Simulation summary

We ran PET-OMat-S (machine-learned potential) on WMoRuNi (space group Pmmm) and found that its ΔE_f is 0.0 eV/atom.

When Cu₄LaPt (space group No. 187) is calculated with PBEsol (remark: without LO-TO splitting), the highest-frequency Γ mode without LO–TO splitting is 243 cm^-1.

When Al₄Ga₃Y₂Zn (space group No. 115) is calculated with HSE06, the ΔE_f is -0.4 eV/atom.

We ran PBEsol on Cl₆In₂LaRb (space group No. 146) and found that its ε(0) is 12.

We ran SCAN+rVV10 on BNbSe (space group No. 166) and found that its calculated band gap is 0.0 eV.

We ran PBEsol on Cl₄OOsTl (space group No. 12) ((100)-plane biaxial strain: +2%) and found that its density of states within about 0.2 eV of the Fermi energy is 0.526 states/eV per atom.

We ran PET-OMat-S (machine-learned potential) on Fe₂MoNiTa₂ (space group No. 12) and found that its transverse acoustic velocity v_T in polycrystalline form is 2.609 km/s and its Debye temperature Θ_D from the average sound velocity is 361.4 K.

When Ge₃NbSiTi (space group No. 5) is calculated with rev-vdW-DF2 (remark: doubtful: it includes the strain energy of another functional's geometry), the ΔE_f is -0.3 eV/atom.

When Nb₂V (space group No. 164) is calculated with LDA+SOC, the density of states within about 0.2 eV of the Fermi energy is 1.661 states/eV per atom.

We ran r2SCAN on Fe₃Ge (space group No. 225) (ε_[111] = -2.4%, uniaxial) and found that its lowest zone-centre optic mode frequency (negative when imaginary) is 188.7 cm^-1.

When Sc2STeSe (space group P2/m) is calculated with rVV10, the calculated band gap is 0.2 eV.

When TbMn2B2 (space group I4/mmm) is calculated with PBEsol (remark: not the ground state), the incompressibility is 152 GPa.

When Cu₂Mg₃Tl (space group No. 123) is calculated with r2SCAN, the density of states within about 0.2 eV of the Fermi energy is 0.270 states/eV per atom.

When Ba₂H₆Zn (space group No. 164) ((0001) plane strained biaxially by +2.4%, remaining dimensions unchanged) is calculated with PBEsol, the strain energy per atom is 5.525 meV/atom and the mean in-plane normal stress in the tension-positive convention is 2.747 GPa.

As measured, HfRh (Pm-3m) has a formation enthalpy of -192 kJ/mol (give or take 0.023). When HfRh (space group No. 63) is calculated with r2SCAN-L (remark: doubtful: it includes the strain energy of another functional's geometry), the ΔE_f is -0.8 eV/atom.

We ran optPBE-vdW on Al₂C₂Ca (space group No. 164) and found that its second-order elastic constant C13 is 47.60 GPa, its second-order elastic constant C33 is 236.2 GPa, its second-order elastic constant C44 is 102.6 GPa, its Voigt-Reuss-Hill Poisson ratio ν_VRH is 0.162, its isotropic aggregate V_P is 9.502 km/s and its transverse acoustic velocity v_T in polycrystalline form is 6.035 km/s.

We ran PET-OMat-S (machine-learned potential) on CoIr3Sb4Te4 (space group R3) (+2.4% biaxial strain in the (0001) plane, other dimensions held) and found that its lowest zone-centre optic mode frequency (negative when imaginary) is 82.82 cm^-1.

We ran PBEsol on BeMg₂S₄Zn (space group No. 160) and found that its ΔE_f is -1.1 eV/atom.

When low-pressure BMg₃N₃ (at a pressure of 4 GPa) is calculated with PBEsol (remark: without LO-TO splitting), the highest-frequency Γ mode without LO–TO splitting is 1838 cm^-1.

When CdZn3TeSe3 (space group Pm) is calculated with r2SCAN, the lowest zone-centre optic mode frequency (negative when imaginary) is 45.40 cm^-1.

When InN₃Sc₂ (space group No. 164) (at a pressure of 4 GPa) is calculated with r2SCAN, the calculated band gap is 1.4 eV.

When Ni₆SbSn (space group No. 187) is calculated with SevenNet-l3i5 (machine-learned potential), the Hill-averaged shear modulus G_H is 50.19 GPa, the VRH-averaged elastic modulus E is 136.8 GPa, the second-order elastic constant C11 is 239.5 GPa, the second-order elastic constant C12 is 135.9 GPa, the second-order elastic constant C13 is 124.9 GPa and the second-order elastic constant C33 is 243.2 GPa.

When B₂CrMo (space group No. 38) is calculated with PBEsol, the calculated band gap is 0.0 eV.

When Br₂Cd₂Cl₄CsK (space group No. 139) is calculated with AM05 (remark: doubtful: it includes the strain energy of another functional's geometry), the ΔE_f is -1.3 eV/atom.